formula; symmetry; system; experimental value; functional; remark; volume [Å³ per atom]
Ni3Cu2Zn3; Immm; -; -; PET-OMat-S (machine-learned potential); -; 12
Si2CN4; Aea2; -4.5% biaxial strain parallel to (010); -; PET-OMat-S (machine-learned potential); -; 12
Ti2TaVN2; P4mm; -; -; DFT-r2SCAN; -; 12
Heusler TiPd2Al; -; -; -; EAM (force field); -; 17
Cr3C; Pnma; -; -; PET-OMat-S (machine-learned potential); -; 10
sudburyite (PdSb); -; -; volume 20.10 Å³/atom (diffraction); PET-MAD-S 1.6 (machine-learned potential); -; 21
YNiSb; F-43m; -1.6% biaxial strain in the (001) plane; unstrained YNiSb (F-43m): volume 20.96 Å³/atom (diffraction); SCAN; -; 20
Zr12Al5GaN6; P-62m; -; -; DFT-r2SCAN; -; 16
Si5CSn4; R3m; 1.5 GPa; -; DFT-PBEsol; -; 23
Cs4CdZnGe2; C2/m; +1.5% biaxial strain parallel to (001); -; DFT-PBEsol; -; 39
InGa4P3Sb2; Imm2; under uniaxial strain of -0.8% in the [001] direction; -; DFT-r2SCAN; -; 24
Ti2PSb; P63/mmc; under uniaxial strain of +1% in the [11-20] direction; -; DFT-HSE06; -; 18
Nb3Ru4Cu; I4/mmm; -; -; PET-OMat-S (machine-learned potential); -; 15
C10H10Au2Cl2N2O2; P-1; -; volume 12.81 Å³/atom (150 K, diffraction); HSE06+D3; -; 13
BaPbAl4S8; P422; +3% biaxial strain parallel to (100); -; MACE-MPA-0 (machine-learned potential); -; 26
Ba5Bi4; Cmce; 0.5 GPa; -; DFT-PBEsol; -; 41
Zn2Ge3; C2/m; -; -; DFT-PBEsol; -; 17
In2Ga2STe5; Cm; -; -; PET-OMAD-S (machine-learned potential); -; 31
SrHg2InBi; C2/m; -1% biaxial strain parallel to (010); -; DFT-PBEsol; -; 28
MgCu7S5Se3; P3m1; +0.5% biaxial strain parallel to (0001); -; DFT-PBEsol; -; 19
Li3N; P6/mmm; -2.4% biaxial strain in the (0001) plane; unstrained Li3N (P6/mmm): volume 11.36 Å³/atom (diffraction); PET-OMat-S (machine-learned potential); -; 11
TiNbPd8; P4/m; -; -; PET-MAD-S 1.6 (machine-learned potential); -; 15
Cd5Cu3; I4mm; -; -; DFT-r2SCAN; -; 17
SnZn2SeS2; C2/m; -; -; DFT-r2SCAN; -; 23
Ti2IrPtNi2Zn2; P-4m2; -; -; SOGGA; -; 13
CrMnCo4Al2; P4/mmm; -; -; DFT-HSE06; doubtful: the cell isn't fully relaxed; 12
GaAl2P3; P3m1; -; -; MACE-MPA-0 (machine-learned potential); -; 21
HfTa3Nb4; Cmmm; -; -; PET-OMat-S (machine-learned potential); -; 19
U2W; I4/mmm; -; -; DFT-PBEsol; -; 18
Pd8TeSe; C2; -; -; PET-MAD-S 1.6 (machine-learned potential); -; 16
LaCuV2O7Cl; P4/mmm; -; -; SevenNet-l3i5 (machine-learned potential); -; 13
Pb3Hg2S4Se; I-4m2; -; -; PET-OMat-S (machine-learned potential); -; 33